| formula | symmetry | case | functional | remark | result | measured |
|---|---|---|---|---|---|---|
| HfGe3O8 | C2/m, monoclinic | - | PBEsol | - | avg. NN distance at the Ge site (6 neighbors) 1.919 angstrom | - |
| Sc2InN3 | C2/m, monoclinic | (001) biaxial strain, ε = -0.8% | LDA | - | calculated min. direct gap 0.908 eV | - |
| TiGe2 | P6/mmm, hexagonal | - | PET-OMat-S (machine-learned potential) | - | formation energy from the elements -0.10 eV per atom | - |
| ordered In0.5Ga0.5N | P3m1, trigonal | - | GW (G₀W₀@PBE) | - | calculated min. direct gap 0.916 eV | In0.5Ga0.5N (alloy, wurtzite, P63mc): band gap = 1.75 eV (film, 295 K, optical absorption) |
| Sn2CGe | P63mc | - | PBE | - | DOS within ~0.2 eV of E_F 0.210 states/eV per atom | - |
| Cd5HgSe6 | P3m1, trigonal | - | Stillinger-Weber (force field) | - | volume 27.8 A^3/atom | - |
| TiO | P-6m2, hexagonal | - | GFN1-xTB (tight binding) | doubtful: so small a gap may close between the k-points | calculated bandgap 0.09 eV | - |
| ordered Ga0.75Al0.25Sb | Amm2, orthorhombic | - | LDA | doubtful: the gap is so narrow that the bands may be inverted | orientationally averaged effective hole mass (harmonic average) 0.047 m_0 | - |
| ordered Sc0.6Al0.4N | C2/m, monoclinic | (100) biaxial strain, ε = -1.5% | PET-MAD-S 1.6 (machine-learned potential) | - | strain-induced change in total energy 7.300 meV atom⁻¹; avg. in-plane stress (+ = tension) -7.913 GPa | - |
| Cd4S2SeTe | Pm, monoclinic | - | PBE+D3(BJ) | - | lowest Γ-point phonon frequency excluding acoustic modes (imaginary reported as negative) 24.97 cm^-1 | - |
| hexagonal La2O3 | P-3m1, trigonal | (11-20) biaxial strain, ε = -4.5% | HSE06 | - | calculated min. direct gap 5.390 eV | La2O3 (C-form, Ia-3): optical gap = 5.6 eV (film, onset of strong absorption, UV absorption edge) |
| ordered ZnSe0.5Te0.5 | P3m1, trigonal | -3.6% strain along [0001], no Poisson relaxation | PBE+D3(BJ) | - | orientationally averaged effective hole mass (harmonic average) 0.284 m_0 | - |
| rock-salt InN | Fm-3m | on the lattice of HfN | PET-OMat-S (machine-learned potential) | - | polycrystalline shear modulus in the Voigt-Reuss-Hill approximation 117.4 GPa; VRH Young's modulus 305.1 GPa; C11 417.0 GPa; C12 171.5 GPa; C44 114.0 GPa; Voigt-Reuss-Hill Poisson ratio ν_VRH 0.299 | - |
| Mn2FeTe3 | R32, rhombohedral | - | LDA | - | calculated bandgap 0.00 eV | - |
| Ag2PbAsI | P3m1 | - | PBE | - | lowest Γ-point phonon frequency excluding acoustic modes (imaginary reported as negative) 23.14 cm^-1 | - |
| Sc2InBN4 | P4/mmm, tetragonal | - | PBEsol | - | formation energy from the elements -0.60 eV per atom | - |
| InAlO3 | R32, rhombohedral | +2.25% strain along [0001], no Poisson relaxation | r2SCAN | - | strain-induced change in total energy 4.666 meV atom⁻¹; uniaxial stress (tension positive) 6.925 GPa | - |
| Na3As-type Li3P | - | - | PBEsol | without LO-TO splitting | ω_max(Γ) 493 cm^-1 | - |
| MgHg2Zn2S5 | Imm2, orthorhombic | - | PBE | - | electron effective mass m* 0.13 m_0 | - |
| ScPb2NbO6 | Amm2, orthorhombic | (100) biaxial strain, ε = -2% | PBE | - | maximum first-shell bond length around lead 2.485 angstrom; out-of-plane strain ε_⊥ for the (100) orientation 1.400 % | - |
| HfNbTi2O8 | Cmm2 | - | SCAN | doubtful: the average over energy may be far from the value at the Fermi level itself, and can even change the other way | DOS within ~0.4 eV of E_F 0.296 states/eV per atom; degree of spin polarisation around E_F 68.49 % | - |
| PtNiGe2 | P21/m | +1.5% biaxial strain in the (001) plane | optB88-vdW | - | volume 15.9 A^3/atom | - |
| MnFeCo2 | P4mm | -0.5% uniaxial strain along [100] | PBEsol | doubtful | c lattice constant 6.975 angstrom; crystallographic density D_x 9.298 g/cm³; mean nearest-neighbour (NN) spacing 2.415 angstrom; d_min(Co–first shell) 2.415 angstrom; maximum first-shell bond length around cobalt 2.458 angstrom; mean strain normal to the load axis 0.072 % | - |
| RuRh2Ni | P3m1, trigonal | - | PBEsol | - | calculated bandgap 0.00 eV | - |
| wurtzite MgO | P63mc | +1.8% shear strain between [1-100] and [0001] | GW (G₀W₀@PBE) | - | calculated bandgap 5.49 eV | unstrained MgO (magnesia, Fm-3m): band gap = 7.8 eV |
| NaLaZr2O6 | Cmmm, orthorhombic | - | HSEsol | - | calculated min. direct gap 4.443 eV | - |
| WGeO4 | Cmmm, orthorhombic | - | PBE | - | DOS within ~0.2 eV of E_F 0.280 states/eV per atom | - |
| Ti3W3Ru7 | R3m, rhombohedral | - | PET-OMat-S (machine-learned potential) | without LO-TO splitting | ω_max(Γ) 314 cm^-1 | - |
| ordered NiSi0.25Ge0.75 | Pmn21, orthorhombic | -1.5% strain applied along the [001] axis | PBEsol | doubtful | strain-induced change in total energy 1.040 meV atom⁻¹ | - |
| HfSn2S5Se | - | two-dimensional structure, under an in-plane biaxial strain of +1.5% | HSE06@PBE | doubtful | conduction band minimum below the vacuum level 5.42 eV | - |
| TaNbO4 | Cmmm | at 4 GPa | PBE | - | volume 11.8 A^3/atom | - |
| BaPb | Cmcm, orthorhombic | (001) biaxial strain, ε = +1.6% | PBEsol | - | volume 41.2 A^3/atom | - |